According to Hartree-Fock, C₁₂H₂₄MnN₆O₂S₄ [P2₁/c] (at 4 GPa) has a net magnetic moment of 0.10 μB/atom.
At the hybrid DFT (HSE06) level, WZnAl₂ [I4̄m2] shows a density of states within about 0.2 eV of the Fermi level of 0.084 states/eV per atom.
At the TPSS level, SrZrTeO₆ [P312] (at 3 GPa) shows a mean electron effective mass of 0.58 m_e.
According to DFT (r2SCAN), LaIn₃ [Pm3̄m] (same cell size and shape as CaIn₃) (remark: without LO-TO splitting) has a highest zone-center phonon frequency of 156 cm-1.
At the r2SCAN-L level, hcp Ni [P6₃/mmc] (+1.5% axial strain in the [0001] direction) shows a volume of 10.8 Å³/atom. In the lab, unstrained Ni (Fm-3m) shows a volume of 10.94 Å³/atom (293 K, diffraction).
According to rev-vdW-DF2, Hf₂Sn₃S₆Se₄ [P3m1] (at 2 GPa) has a mean electron effective mass of 0.50 m_e.
At the optB88-vdW level, HgSn₃TeSe₃ [Amm2] shows a density of states within about 0.2 eV of the Fermi level of 0.234 states/eV per atom.
According to hybrid DFT (HSE06), KInSe₂ [I4̄2d] has a volume of 33.5 Å³/atom. Measurements on KInSe2 (C2/c) find a volume of 31.17 Å³/atom (diffraction).
At the HISS+SOC level, δ′-NbN [P6₃/mmc] (under uniaxial strain of +3% in the [112̄0] direction, other dimensions fixed) shows a density of states within about 0.2 eV of the Fermi level of 0.128 states/eV per atom.
According to DFT (r2SCAN), W₆PtRh [P4/mmm] (under uniaxial strain of +2% in the [001] direction, other dimensions fixed) has a density of states within about 0.2 eV of the Fermi level of 0.859 states/eV per atom, an energy relative to the unstrained cell of 7.100 meV/atom and a uniaxial stress, positive in tension of 7.421 GPa.
At the DFT (r2SCAN) level, SmIr3B [Pm-3m] shows a volume of 15.2 Å³/atom.
According to PET-OMAD-S (machine-learned potential), MgZn5O6 [C222] (+1.6% biaxial strain in the (010) plane, other dimensions held) has an energy relative to the unstrained cell of 5.231 meV/atom and a mean in-plane stress, positive in tension of 4.320 GPa.